Calculated properties

With hybrid DFT (HSE06), we obtain for ordered Pb₂SnSe₀.₅Te₂.₅ (space group P3m1) a calculated band gap of 0.64 eV.

With hybrid DFT (HSE06), we obtain for HfNb₃Si₂C₆ (space group P3m1) a calculated band gap of 0.00 eV.

Calculations on HfMgTi₂Sb₂ (space group I4mm) with hybrid DFT (HSE06) yield a calculated band gap of 0.00 eV.

When BaTi2O5 (C2) is measured, the optical gap is 3.4 eV (roughly, at an unstated temperature, from the optical absorption edge, on a single crystal). With DFT (r2SCAN), we obtain for barium dititanate (space group Pnma) (ε_[010] = +1.6%, uniaxial) a calculated band gap of 3.21 eV.

Calculations on ZnAl₂ZrN₄ (space group Pm) with DFT (r2SCAN) yield a calculated band gap of 2.92 eV.

Calculations on B₂PAs (space group I4̄2d) with DFT-PBEsol yield a calculated band gap of 1.06 eV.

Calculations on Sn2S3Se (space group C2/m) with HSE06+D3(BJ) yield a calculated band gap of 1.47 eV.

Calculations on Si₃H₁₂AlN (space group R3m) with mBJ yield a calculated band gap of 6.28 eV.